{"compound": "SnPbSSe", "space_group": "Pm", "system": "2/2 superlattice", "method": "rVV10", "cell volume per atom [Å3/atom]": 28.3}
{"compound": "KTaO3 (potassium tantalate)", "space_group": "Amm2", "method": "PET-MAD-S 1.6 (machine-learned potential)", "cell volume per atom [Å3/atom]": 12.7, "measured": "KTaO3 (Pm-3m): volume 12.69 Å³/atom (298 K, diffraction)"}
{"compound": "InTe", "system": "sheet, two layers, parallel, Te over Te", "method": "PET-MAD-S 1.6+D3(BJ) (machine-learned potential)", "adhesion energy between the two layers [J m-2]": 0.161}
{"compound": "Sb2SSeTe", "system": "two-dimensional (2D) nanosheet", "method": "PBE+D3", "remark": "doubtful", "E_vac − E_CBM [eV]": 4.90}
{"compound": "Cu2ScAlO4", "space_group": "P-6m2", "system": "2 + 2 superlattice", "method": "PBEsol", "enthalpy of formation [eV/atom]": -2.21}
{"compound": "Zr2TaTiSi4", "space_group": "Pm", "system": "2 + 2 superlattice", "method": "vdW-DF-cx", "cell volume per atom [Å3/atom]": 16.2}
{"compound": "hexagonal yttrium oxide", "space_group": "P-3m1", "method": "PBEsol", "crystallographic density Dx [g cm⁻³]": 5.660, "avg. NN distance rNN [Å]": 2.257, "unit-cell edge length a [Å]": 3.637, "c-axis lattice parameter [Å]": 5.783, "mean bond length at the Y site for 7-fold coordination [Å]": 2.356, "measured": "Y2O3 (Ia-3): density 5.01 g/cm³ (298 K)"}
{"compound": "GaS", "system": "sheet", "method": "LDA", "E_vac − E_CBM [eV]": 4.09}
{"compound": "NaAlS2", "space_group": "P3m1", "method": "SevenNet-l3i5 (machine-learned potential)", "enthalpy of formation [eV/atom]": -0.99}
{"compound": "Mo2Co3Pt3", "space_group": "P-4m2", "method": "PBE", "crystallographic density Dx [g cm⁻³]": 14.44, "avg. NN distance rNN [Å]": 2.649, "unit-cell edge length a [Å]": 3.793, "c-axis lattice parameter [Å]": 7.624, "mean bond length at the Mo site for 12-fold coordination [Å]": 2.687}
{"compound": "Pt2GeSi", "space_group": "Pmc21", "method": "MACE-MPA-0 (machine-learned potential)", "Debye characteristic temperature from elastic data [K]": 269.8}
{"compound": "Ta2NbVC4", "space_group": "P-6m2", "system": "2/2 superlattice", "method": "AM05", "remark": "doubtful: it includes the strain energy of another functional's geometry", "enthalpy of formation [eV/atom]": -0.19}
{"compound": "In3AlAs2P2", "space_group": "Cm", "system": "4 + 4 superlattice", "method": "PBEsol", "average electron effective mass [m0]": 0.05}
{"compound": "SnS2", "system": "sheet, two layers, turned 180°, S over a deeper S", "method": "PET-OMAD-S+D3(BJ) (machine-learned potential)", "adhesion energy between the two layers [J m-2]": 0.472}
{"compound": "NiPtAg2Cu4", "space_group": "P4/mmm", "system": "1/1 superlattice", "method": "SevenNet-0 (machine-learned potential)", "elastic stiffness constant C11 [GPa]": 209.6, "elastic stiffness constant C12 [GPa]": 55.47, "elastic stiffness constant C13 [GPa]": 133.4, "elastic stiffness constant C33 [GPa]": 195.6, "elastic stiffness constant C44 [GPa]": 50.85}
{"compound": "Mn2Co2SbAs", "space_group": "P-4m2", "system": "1/1 superlattice", "method": "PBE", "near-Fermi-level density of states (DOS, window half-width ≈ 0.4 eV) [states/eV per atom]": 0.583, "spin polarisation near the Fermi level [%]": 80.94, "maximum site-projected spin moment [μB]": 3.291}
{"compound": "zincblende gallium arsenide", "method": "PBEsol", "crystallographic density Dx [g cm⁻³]": 5.295, "avg. NN distance rNN [Å]": 2.451, "unit-cell edge length a [Å]": 5.661, "mean bond length at the As site for 4-fold coordination [Å]": 2.451, "measured": "density 5.3 g/cm³ (zincblende, 300 K), a = 5.65 Å (300 K)"}
{"compound": "C (carbon)", "system": "two-dimensional (2D) nanosheet", "method": "r2SCAN+rVV10", "unit-cell edge length a [Å]": 2.457, "avg. NN distance rNN [Å]": 1.419, "thickness between the outermost atoms [Å]": 0.000}
{"compound": "Ni2SnBi", "space_group": "P-6m2", "system": "1/1 superlattice", "method": "r²SCAN", "enthalpy of formation [eV/atom]": -0.09}
{"compound": "CsSnClIBr", "space_group": "Pmmm", "system": "1/1 superlattice", "method": "PBEsol", "cell volume per atom [Å3/atom]": 38.4}
{"compound": "hexagonal close-packed titanium", "method": "PBE", "cell volume per atom [Å3/atom]": 17.4, "measured": "volume 17.66 Å³/atom (diffraction)"}
{"compound": "Sr2CuO2Br", "space_group": "R-3m", "method": "LDA", "enthalpy of formation [eV/atom]": -2.35}
{"compound": "PdBr2", "space_group": "R-3m", "method": "vdW-DF-cx", "remark": "doubtful", "near-Fermi-level density of states (DOS, window half-width ≈ 0.4 eV) [states/eV per atom]": 1.287}
{"compound": "SnGeS2Se2", "space_group": "P3m1", "system": "1/1 superlattice", "method": "PBE+D3(BJ)", "incompressibility [GPa]": 36}